Compound, Symmetry, Theory, V/N [Å³ per atom], measured
scandium bismuth arsenide (Sc4BiAs3), Pm-3m, r²SCAN+rVV10, 22.0, -
Cs2TlVSe4, Fddd, r²SCAN+rVV10, 37.9, -
TlBr, Cmcm, r²SCAN+rVV10, 32.7, TlBr (Pm-3m): volume 31.52 Å³/atom (diffraction)
double perovskite Sr2CaMoO6, -, r²SCAN, 13.8, volume 13.79 Å³/atom (diffraction)
sodium yttrium copper oxide (NaY2CuO4), P-3m1, HSE, 14.5, -
Sr2MnO3I, P4/nmm, r²SCAN+rVV10, 18.1, -
Ca10As2S7, Cmc21, r²SCAN, 24.6, -
yttrium zirconium nickel nitride (YZr36Ni11N12), Pmm2, r²SCAN, 16.4, -
potassium sodium copper oxide (KNaCu2O4), Pmmn, r²SCAN+U, 14.9, -
NaSr5GeSe5, P2, r²SCAN, 30.2, -
barium cobalt tantalum oxide (Ba4CoTa3O12), Im-3m, r²SCAN, 13.7, -
La15TcO15Se4S8F, Pm, r²SCAN, 20.4, -
nickel indium oxide (Ni2In2O7), Fd-3m, r²SCAN, 10.0, -
SrLaPd2As2O2, P4mm, r²SCAN, 19.5, -
zinc zirconium oxide (ZnZrO3), R3c, r²SCAN, 11.7, -
Hf4AsN4Te, Pmmm, r²SCAN, 18.5, -
BiHf4Zr3O16, P1, r²SCAN, 11.6, -
GeSi11C12, R3m, HSE06+D3, 10.2, -
lead zirconium nitride (Pb2Zr4N3), R-3m, r²SCANh, 17.7, -
Ti5CN3, R3m, r²SCAN, 10.7, -
Y2CI2, R-3m, HSE06+D3, 25.5, -
calcium zinc carbide (Ca11ZnC24), Pm, r²SCANh, 16.1, -
HfV3O6, R3, r²SCAN, 10.8, -
Rb2GdScO4, Pc, r²SCAN, 21.1, -
Mn2Co2Ni2SnGe, P-4m2, r²SCAN, 12.6, -
Er3PdCu intermetallic, R3, r²SCAN, 23.1, -
thorium zirconium oxide (ThZrO4), Fd-3m, r²SCAN, 12.8, -
lead oxide (Pb2O3), P-31m, r²SCAN, 25.5, Pb2O3 (P21/c): volume 15.28 Å³/atom (diffraction)
silver cadmium gallium oxide (AgCd2GaO4), I-42m, r²SCAN, 14.8, -
Ba7I2F12, P-3m1, r²SCAN, 23.8, -
calcium titanium oxide (Ca2Ti5O9), Pmm2, r²SCAN+U, 11.7, -
Zn2AlSbTe2, Cc, r²SCAN+rVV10, 28.5, -